DFT results

At the AM05 level, Ta4Co7Cu (space group No. 12) shows a formation enthalpy of -0.23 eV/atom.
At the optB88-vdW level, HfCoB (space group No. 189) shows a formation enthalpy of -0.71 eV/atom.
At the LDA level, ReMoO6 (space group No. 90) (remark: doubtful) shows a formation enthalpy of -2.10 eV/atom.
According to GGA-PBE, Ag2GeO2 (space group No. 15) has a formation enthalpy of -0.53 eV/atom.
According to GGA-PBE, La3Sc2N5 (space group No. 12) (remark: doubtful: it includes the strain energy of another functional's geometry) has a formation enthalpy of -1.39 eV/atom.
According to r²SCAN, RbAu5 (space group No. 191) has a formation enthalpy of -0.22 eV/atom.
At the PET-MAD-S 1.6 (machine-learned potential) level, Sn2Ge3Si3 (space group Cm) shows a formation enthalpy of 0.08 eV/atom.
At the GGA-PBEsol level, HfZrTi2Si4 (space group No. 25) shows a formation enthalpy of -0.61 eV/atom.
At the PET-OMat-S (machine-learned potential) level, Ta5NbN6 (space group No. 8) shows a formation enthalpy of -1.17 eV/atom.
At the r2SCAN+rVV10 level, willemite-II silicon nitride (remark: doubtful: it includes the strain energy of another functional's geometry) shows a formation enthalpy of -1.30 eV/atom. In experiments on Si3N4 (β, P63), the formation enthalpy is -827.8 kJ/mol.
At the r²SCAN level, CoRu3AgCd3 (space group No. 99) (remark: doubtful: it includes the strain energy of another functional's geometry) shows a formation enthalpy of 0.32 eV/atom.
According to GGA-PBEsol, Cd2Si2Sb3I3 (space group No. 8) (remark: doubtful: it includes the strain energy of another functional's geometry) has a formation enthalpy of -0.11 eV/atom.
According to GGA-PBEsol, SnSrFeBiO6 (space group No. 216) (remark: not the ground state) has a formation enthalpy of -1.47 eV/atom.
According to SevenNet-l3i5 (machine-learned potential), Mg3Zn2S3Se2 (space group No. 160) has a formation enthalpy of -1.13 eV/atom.
At the GGA-PBEsol level, NaBiTe2 (space group No. 43) shows a formation enthalpy of -0.48 eV/atom.
At the GGA-PBE level, BaMnPbBi (space group No. 44) shows a formation enthalpy of -0.23 eV/atom.
According to rSCAN, LuHgSn (space group No. 216) has a formation enthalpy of -0.25 eV/atom.
According to LDA, a sheet of Al2TeSe has a formation enthalpy of -0.50 eV/atom.
At the r²SCAN level, SnGe4SSe4 (space group No. 12) (remark: doubtful: it includes the strain energy of another functional's geometry) shows a formation enthalpy of -0.18 eV/atom.
According to AM05, Ga2NP (space group No. 156) has a formation enthalpy of -0.26 eV/atom.
At the PET-MAD-S 1.6 (machine-learned potential) level, LiInTa2N4 (space group No. 119) shows a formation enthalpy of -0.79 eV/atom.
According to GGA-PBEsol, PbTi2SnSe6 (space group No. 123) has a formation enthalpy of -0.54 eV/atom.
According to GGA-PBEsol, LaNiC2 (space group Amm2) has a formation enthalpy of -0.30 eV/atom.
According to GGA-PBEsol, YSc2AlN4 (space group Cmme) has a formation enthalpy of -1.66 eV/atom.
At the r²SCAN level, Ag2TaNbO6 (space group P4/mmm) (remark: doubtful: it includes the strain energy of another functional's geometry) shows a formation enthalpy of -2.16 eV/atom.
At the LDA level, ZnPbBi2 (space group No. 123) shows a formation enthalpy of 0.18 eV/atom.
According to LDA, Co2MoVAs4 (space group No. 187) has a formation enthalpy of -0.41 eV/atom.
At the revPBE level, ordered Ta0.5Nb0.5N (space group No. 156) shows a formation enthalpy of -0.84 eV/atom.
According to r2SCAN+rVV10, ScPbPBr2 (space group No. 187) has a formation enthalpy of -0.85 eV/atom.
At the GGA-PBEsol level, CoCu (space group No. 187) shows a formation enthalpy of 0.16 eV/atom.
At the SevenNet-l3i5 (machine-learned potential) level, strontium zirconate (space group No. 127) shows a formation enthalpy of -3.23 eV/atom. Experimentally, SrZrO3 (orthorhombic perovskite, Pnma) has a formation enthalpy of -1768 kJ/mol (powder, 298.15 K, emf third-law analysis combined with binary oxide data).
At the GGA-PBE level, Hf5MnSb2 (space group I4/mcm) shows a formation enthalpy of -0.41 eV/atom.